DFT results

Task: estimate the HSE06+BSE result for Si2N2O in Cmc21 (+3% biaxial strain in the (001) plane).
Answer: refractive index at 589 nm with excitons 1.931
When unstrained Si2N2O (Cmc21) is measured, the refractive index is 1.855 (at 589 nm, middle principal value).

Task: estimate the G0W0+BSE result for CASN in P21.
Answer: refractive index at 589 nm with excitons 2.075